- chalcopyrite MgSiN2 (I-42d, No. 122): PBEsol (remark: doubtful: it includes the strain energy of another functional's geometry) heat of formation -1.28 eV atom⁻¹
- MoSnV2O8 (Immm, No. 71): PBEsol heat of formation -2.11 eV atom⁻¹
- SiGe3O8 (P3m1): r2SCAN+D3(BJ) heat of formation -1.95 eV atom⁻¹
- Ni2GeSi (P2_1, No. 4): PBEsol heat of formation -0.35 eV atom⁻¹
- ScHf3N4 (Pm-3m, No. 221): PBE heat of formation -1.77 eV atom⁻¹
- ThSiO4 (I4_1/amd, No. 141): PBEsol heat of formation -3.42 eV atom⁻¹ [experiment: formation enthalpy -2144 kJ/mol (powder, 298 K, oxide melt solution calorimetry)]
- chalcopyrite AgGaSe2 (I-42d): PBE (remark: doubtful: it includes the strain energy of another functional's geometry) heat of formation -0.44 eV atom⁻¹ [experiment: formation enthalpy -239.4 kJ/mol, or -0.6203 eV/atom (298 K, EMF)]
- ZrHfSc4O10 (Amm2, No. 38): SevenNet-0 (machine-learned potential) heat of formation -3.56 eV atom⁻¹
- tetragonal TlInSe2 (I4/mcm): PW91 (remark: doubtful: it includes the strain energy of another functional's geometry) heat of formation -0.51 eV atom⁻¹
- SrBiS2F (P4/nmm): rev-vdW-DF2 heat of formation -1.95 eV atom⁻¹
- GeBi2Te4 (R-3m): vdW-DF-cx heat of formation -0.21 eV atom⁻¹ [experiment: formation enthalpy -114 kJ/mol]
- Sb4SSeTe4 (Pm, No. 6), atomically thin sheet, 1 layer: PET-OMat-S+D3(BJ) (machine-learned potential) heat of formation -0.09 eV atom⁻¹
- MgCd3O4 (Pm): r2SCAN heat of formation -1.60 eV atom⁻¹
- ZrHfS4 (P2_1/m, No. 11): vdW-DF (remark: doubtful: it includes the strain energy of another functional's geometry) heat of formation -1.81 eV atom⁻¹
- Ga7InSe8 (P-42m, No. 111): r2SCAN+SOC (remark: doubtful: it includes the strain energy of another functional's geometry) heat of formation -0.44 eV atom⁻¹
- ZnHgMg2O4 (Amm2, No. 38): PBE+D3 (remark: doubtful: it includes the strain energy of another functional's geometry) heat of formation -1.71 eV atom⁻¹